Simulation summary

- Nb3Pd (space group Pm-3n): r2SCAN, from the optical spectrum plasma energy of the free electrons 3.01 eV
- PdPt₈ (space group I4/mmm): r2SCAN, from the optical spectrum plasma energy of the free electrons 7.68 eV
- NbTe₅ (space group Cmcm): r2SCAN, from the optical spectrum plasma energy of the free electrons 3.48 eV
- Ta₃GaC₂ (space group P6₃/mmc): r2SCAN, from the optical spectrum plasma energy of the free electrons 1.94 eV
- Ba₃CrSe₅ (space group P6₃/mcm): r2SCAN, from the optical spectrum plasma energy of the free electrons 2.61 eV
- Nd₂Zn₆Ge₃ (space group P6̄2m), wavelength: 918, thickness: 10: r2SCAN, from the optical spectrum plasma energy of the free electrons 1.86 eV
- SbTeSe₄ (space group P2/m): r2SCAN+rVV10, from the optical spectrum plasma energy of the free electrons 2.63 eV
- Hf₄C₃ (space group C2/m), wavelength: 633, thickness: 10: r2SCAN, from the optical spectrum plasma energy of the free electrons 3.58 eV
- HfTaNi₆ (space group P6̄m2), wavelength: 1240, thickness: 10: r2SCAN, from the optical spectrum plasma energy of the free electrons 3.11 eV
- MgTiIn₂ (space group P4/mmm), wavelength: 633, thickness: 10: PBEsol, from the optical spectrum plasma energy of the free electrons 4.05 eV
- AlTa3N4 (space group Pm-3m): r2SCAN, from the optical spectrum plasma energy of the free electrons 8.96 eV
- SrIrSi₃ (space group I4mm): r2SCAN, from the optical spectrum plasma energy of the free electrons 4.33 eV
- rock-salt TaC, wavelength: 633, thickness: 10: r2SCAN, from the optical spectrum plasma energy of the free electrons 8.44 eV; vs observed: plasma energy = 7.9 eV (fit to optical phase data)
- Y2Ge (space group P-62m): r2SCAN, from the optical spectrum plasma energy of the free electrons 1.99 eV
- ScCoGe (space group Pnma): r2SCAN, from the optical spectrum plasma energy of the free electrons 1.51 eV
- Li₆Sr₅ (space group Cmmm): r2SCAN, from the optical spectrum plasma energy of the free electrons 3.85 eV
- HfNiP (space group Pnma): r2SCAN, from the optical spectrum plasma energy of the free electrons 2.77 eV
- Fe₅Sn (space group Cmmm): r2SCAN+rVV10, from the optical spectrum plasma energy of the free electrons 5.41 eV
- Mn₅Al (space group Cmmm): r2SCAN, from the optical spectrum plasma energy of the free electrons 3.72 eV
- In₅Te₃ (space group Cmcm): r2SCAN+rVV10, from the optical spectrum plasma energy of the free electrons 2.78 eV
- Bi12WO20 (space group I23): r2SCAN, from the optical spectrum plasma energy of the free electrons 1.54 eV
- Hf₄AlSi (space group I422): r2SCAN+rVV10, from the optical spectrum plasma energy of the free electrons 3.29 eV
- Pr₂Cu₅Al₅ (space group Pmmm): r2SCAN, from the optical spectrum plasma energy of the free electrons 3.86 eV
- Sr₂PtSi₃ (space group P6/mmm): r2SCAN, from the optical spectrum plasma energy of the free electrons 3.14 eV